ScGaN2 (space group R-3m), (10-10) surface, 5.4 Å film
functional: hybrid DFT (HSE06)
electron affinity: 2.15 eV

wurtzite InSb (space group P63mc), (11-20) surface, 6.9 Å film
functional: HSE03
electron affinity: 4.11 eV
observed: InSb (cubic, F-43m): electron affinity 4.59 eV

TiSiO₄(1 0 0) slab (space group Cmmm, No. 65), 6.2 Å thick layer
functional: DFT (PBE)
electron affinity: 4.56 eV

3R-MoTe₂, two-dimensional crystal, 1L
functional: rSCAN
electron affinity: 3.93 eV
observed: MoTe2 (P63/mmc): electron affinity 4.14 eV (film, 5.6 nm, UPS valence edge combined with the Tauc gap)

NaAlAsI(1 1 0) slab (space group Fmmm, No. 69), 14.7 Å thick layer
functional: DFT (PBE)
electron affinity: 3.67 eV

wurtzite AlP(101̄0) slab (space group P6₃mc, No. 186), 10.0 Å thick layer
functional: MS2
electron affinity: 3.72 eV

ordered SnS₀.₅Se₁.₅ (space group Pm, No. 6), two-dimensional crystal, 2 ML
functional: HSE06@PBE
remark: doubtful
electron affinity: 5.04 eV

ordered In₀.₅Al₀.₅N(112̄0) slab (space group R3m, No. 160), 9.9 Å thick layer
functional: DFT (r2SCAN)
electron affinity: 4.08 eV